DFT results

Task: estimate the r2SCAN+U, with HSE06's ε∞ result for wolframite nickel tungsten oxide.
Answer: highest vibration at Γ, with the longitudinal shift 902 cm⁻¹ and largest principal refractive index 2.30

Task: estimate the DFT (PBEsol) result for monoclinic IrLaB (P2_1/c).
Answer: volume 18.7 Å³ per atom

Q: What does DFT (r2SCAN) give for monoclinic Al4Ga4OsRu3 (C2)?
A: The volume is 13.8 Å³ per atom.

Q: What does Boltzmann equation in the hybrid HSE06 give for tetragonal ZnMgO2 (P-4m2) (temperature: 300)?
A: The mean lattice thermal conductivity in HSE06 at 300 K is 44.1 W/(m K), the lattice thermal conductivity in its worst direction at 300 K by the Boltzmann equation in HSE06 is 35.15 W/(m K), the ratio of the best direction's lattice thermal conductivity to the worst's at 300 K by the Boltzmann equation in HSE06 is 1.38, the mean width of the phonons, as a share of their frequency, at 300 K by the Boltzmann equation in HSE06 is 0.82 % and the share of the lattice thermal conductivity that is tunnelling between modes at 300 K by the Boltzmann equation in HSE06 is 0.31 %.

Q: What does DFT (r2SCAN) give for the (15-2) surface of YMg5Al9C10 (Cm) (remark: may be polar)?
A: The surface energy is 1.85 J/m².

Task: estimate the r2SCAN+rVV10 result for Cu3Sn (Pm-3m).
Answer: spin polarisation of the current, negative for the minority spin 0.00 %, root-mean-square Fermi velocity 11.80 10⁵ m/s, lowest plasma frequency of any direction 8.42 eV, resistivity times mean free path 8.4 10⁻¹⁶ Ω m², resistivity times mean free path, along the best axis 8.4 10⁻¹⁶ Ω m² and resistivity times mean free path, along the worst axis 8.4 10⁻¹⁶ Ω m²

Task: estimate the a Pourbaix diagram (r2SCAN, with tabulated energies of ions and oxides) result for Rb3C6F2 (P-3m1) (pH: 7).
Answer: driving force to decompose in water at pH 7 and 0.2 V 0.61 eV per atom, share of its atoms other than O and H that dissolve or leave as gas at pH 7 and 0.2 V 100 % and volume of the solids with oxygen that it turns into at pH 7 and 0.2 V, over its own 0.0

Task: estimate the r2SCANh result for rhombohedral InScO3 (R3c).
Answer: volume 12.1 Å³ per atom